DFT results

Task: estimate the DFT-PBE result for the (001) face of bct indium metal (10.8 Å film).
Answer: calculated energy band gap 0.00 eV
Experiment gives bulk In (I4/mmm) a band gap of 0 eV (a metal, no gap).

Q: What does DFT-PBEsol give for Nb incorporated on the Ti sublattice in hafnium titanate (space group P2₁, No. 4) (12.5% Nb)?
A: The cell length a is 4.853 Å, the b-axis length is 4.938 Å, the c is 5.106 Å, the mean dopant-site bond length (CN = 7) is 2.052 Å and the relative change in volume per atom is 0.830 %.

Task: estimate the PBE+D3(BJ) result for zinc telluride (space group P6₄22, No. 181).
Answer: calculated energy band gap 0.54 eV
Measurements on ZnTe (sphalerite, F-43m) find a band gap of 2.25 eV (at Γ).

Q: What does DFT-PBE give for K₃NaGa₆ (space group I4mm, No. 107) (remark: doubtful)?
A: The CBM effective mass is 0.23 m0.

Q: What does DFT-PBE give for the (010) face of HfZrN (space group Cmmm, No. 65) (15.4 Å film)?
A: The DOS near EF (about ±0.2 eV) is 0.652 states/eV per atom.

Task: estimate the GFN1-xTB (tight binding) result for luzonite-type InGa₃P₄.
Answer: bulk elastic modulus 72 GPa

Task: estimate the DFT-PBE result for a neutral Ga-on-In antisite defect (site 2 of 2) in Sc₂In₂GaN₅ (space group R3m, No. 160) (30-atom cell, from the pure elements) (remark: doubtful: it includes the strain energy of another functional's geometry).
Answer: E_form -0.83 eV

Q: What does HSE06@PBE give for the (112̄0) face of Al₂CS (space group P3m1, No. 156) (6.9 Å film)?
A: The conduction band minimum below the vacuum level is 3.03 eV.